Computed values

ordered In0.75Al0.25Sb0.5As0.5 in C2 by HSEsol+SOC => calculated smallest direct gap 0.701 eV, hole mass (harmonic mean over directions) 0.094 m_e
chromium diboride in R-3m by MACE-MPA-0 (machine-learned potential) => formation energy -0.40 eV/atom; vs experimental value: CrB2 (C32, hexagonal, P6/mmm): formation enthalpy -31 kcal/mol
RbCrF6 in R-3 by HSE06 => net magnetic moment 0.12 μB/atom
dimagnesium silicate in P-3m1 by AM05 (remark: doubtful: it includes the strain energy of another functional's geometry) => formation energy -2.76 eV/atom; vs experimental value: Mg2SiO4 (forsterite, Pnma): formation enthalpy -512.9 kcal/mol, or -3.177 eV/atom (298 K)
Ga2AlPN2 in P3m1 by r2SCAN => calculated band gap 0.00 eV
ordered HgSe0.25Te0.75 in Pm by HSE06 => calculated band gap 0.00 eV
AgScGa in P63/mmc by N12 => volume 17.9 Å³/atom
InAlO3 in R3m by PET-OMAD-S (machine-learned potential) => shear modulus (Hill average) 86.95 GPa, Young's modulus (Hill average) 226.6 GPa, elastic constant C11 296.4 GPa, elastic constant C12 154.8 GPa, elastic constant C13 127.1 GPa, elastic constant C33 313.1 GPa
ordered GaSe0.5S0.5 in Pmn2_1 by r2SCAN => formation energy -0.66 eV/atom
TaPtTl in F-43m by PBEsol => shear modulus (Hill average) 57.66 GPa, Young's modulus (Hill average) 155.6 GPa, elastic constant C11 235.5 GPa, elastic constant C12 139.6 GPa, elastic constant C44 65.24 GPa
CsNa2RhCl6 in R-3 by LDA => volume 28.2 Å³/atom
NbInO2 in R-3m by r2SCAN => formation energy -1.85 eV/atom
gamma-tungstia, uniaxial [100] strain of -1% by HSE06 => calculated band gap 2.79 eV; vs experimental value: unstrained WO3 (P21/c): band gap 2.68 eV (bulk)
Ga5AlP2As4 in R3, +3.6% strain along the [1-100] axis, no transverse cell relaxation by HSE06 => calculated smallest direct gap 1.268 eV, energy relative to the unstrained cell 12.40 meV/atom, uniaxial stress, positive in tension 4.840 GPa
Pt2S3Se in Pm, on the lattice of Sn2S3Se by rVV10 (remark: without LO-TO splitting) => highest zone-center phonon frequency 293 cm-1
carborundum in P3m1, uniaxial [11-20] strain of +3% by non-SCC DFTB (tight binding) => volume 10.8 Å³/atom; vs experimental value: unstrained SiC (R3m): volume 10.33 Å³/atom (diffraction)
RaSrF2 in R-3m by PBEsol => elastic constant C13 22.95 GPa, elastic constant C33 56.49 GPa, elastic constant C44 15.94 GPa, Poisson's ratio (Hill average) 0.313, longitudinal speed of sound in a polycrystal 3.309 km/s, transverse speed of sound in a polycrystal 1.726 km/s
Hg2Zn4S3Te3 in P3m1 by SG4 => lowest optical phonon at the zone centre (negative if imaginary) 11.19 cm⁻¹
H6O2ICl in R3m, -1% equibiaxial strain in (0001) by HSE06+D3 => volume 14.4 Å³/atom
Cu2CdGeSe2S2 in P1 by PET-OMat-S (machine-learned potential) => transverse speed of sound in a polycrystal 2.200 km/s, elastic Debye temperature 261.5 K
Ba3La4O9 in R-3 by SCAN+rVV10 => mean electron effective mass 0.47 m_e
Ga5AgS8 in F-43m by PET-MAD-S 1.6 (machine-learned potential) => lowest optical phonon at the zone centre (negative if imaginary) 46.18 cm⁻¹
LuSc3S4F4 in I4mm, +1.5% biaxial strain in the (110) plane by PBEsol => volume 14.0 Å³/atom
Nb2ZnGa5 in Cmmm by r2SCAN => bulk modulus 137 GPa